Simulation summary

## VHfS₂Se₂, nanosheet
LDA results
work function Φ: 5.78 eV

## monoclinic indium monoselenide (C2/m, No. 12), +2.4% biaxial strain in the (001) plane
PBE+D3(BJ) results
cell volume per atom: 25.9 Å3/atom

## Ge₂As₂Te₅ (P3m1, No. 156), P3m1 order with 14% unlike pairs
rev-vdW-DF2 results
density of states N(E) averaged over approximately EF ± 0.4 eV: 0.288 states/eV per atom
configurational energy relative to the ordered P3̄m1 structure containing 29% unlike pairs: 7.905 meV atom⁻¹

## 3R-niobium diselenide, -3% biaxial strain in the (0001) plane
AM05 results
density of states N(E) averaged over approximately EF ± 0.2 eV: 0.808 states/eV per atom
average electron speed at the Fermi level: 2.686 10⁵ m/s

## ordered Ga₀.₅Al₀.₅N (P3m1, No. 156), on the lattice of InAlN2
PBEsol results
elastic stiffness constant C33: 222.0 GPa
elastic stiffness constant C44: 85.95 GPa
νH: 0.096
polycrystalline longitudinal sound velocity: 7.372 km s⁻¹
speed of sound (shear waves, polycrystal): 4.930 km s⁻¹
Debye temperature (elastic): 683.8 K

## ordered Sc₀.₄In₀.₂Al₀.₄N (R3m, No. 160), R3m order with 12% unlike pairs
PET-OMat-S (machine-learned potential) results
bulk modulus: 201 GPa

## ordered Sn₀.₅Ge₀.₅O₂ (Pmn2₁, No. 31), -1.6% biaxial strain in the (001) plane
HSE06@PBE results
calculated lowest direct band-gap energy E_dir: 2.578 eV

## NaHZr₂O₅ (Cm, No. 8)
SCAN results
electron band mass: 1.39 m0

## tetragonal barium titanate (P4mm, No. 99)
PBEsol results
cell volume per atom: 12.7 Å3/atom
experiment: volume = 12.85 Å³/atom (diffraction)

## PbMgSeTe (R3m, No. 160)
MACE-MPA-0 (machine-learned potential) results
remark: without LO-TO splitting
top zone-centre optical mode: 190 cm-1

## Ba₃ZrTi₂O₉ (P4/mmm, No. 123), -2.4% biaxial strain in the (001) plane
PBEsol0 results
calculated lowest direct band-gap energy E_dir: 4.132 eV

## zinc metastannate (R32, No. 155), started as R3
rigid-ion Morse (force field) results
cell volume per atom: 11.1 Å3/atom

## ordered InP₀.₅As₀.₅ (R3m, No. 160)
WC results
lowest optical phonon frequency at Γ (imaginary shown as negative): 45.81 cm-1

## tungsten trioxide (Cmcm, No. 63), +3.6% uniaxial strain along [001]
PBE results
energy relative to the unstrained structure: 20.30 meV atom⁻¹
σ (uniaxial, tension positive): 13.11 GPa

## Na₃Gd₃WSi₄ (P3m1, No. 156)
PBE+U results
total magnetic moment per atom: 1.30 Bohr magnetons per atom

## Pb₄Sn₃Se₇ (R3̄m, No. 166), -1% biaxial strain in the (0001) plane
LDA results
cell volume per atom: 26.5 Å3/atom